DFT results

At the DFT-PBEsol level, alpha-PbF2 (Pnma) shows a mass density of 8.581 g/cm³, an average nearest-neighbor distance of 2.424 Å, a length of lattice vector a of 6.408 Å, a unit cell dimension b of 3.864 Å, a c lattice constant of 7.666 Å and an avg. 1NN shell distance (F site) of 2.527 Å. Measurements on it find a density of 8.24 g/cm³ (α, orthorhombic) and a = 6.447, b = 3.902, c = 7.651 Å (cotunnite (alpha), powder, 300 K, Pnma setting, x-ray diffraction, on the paper's own axes).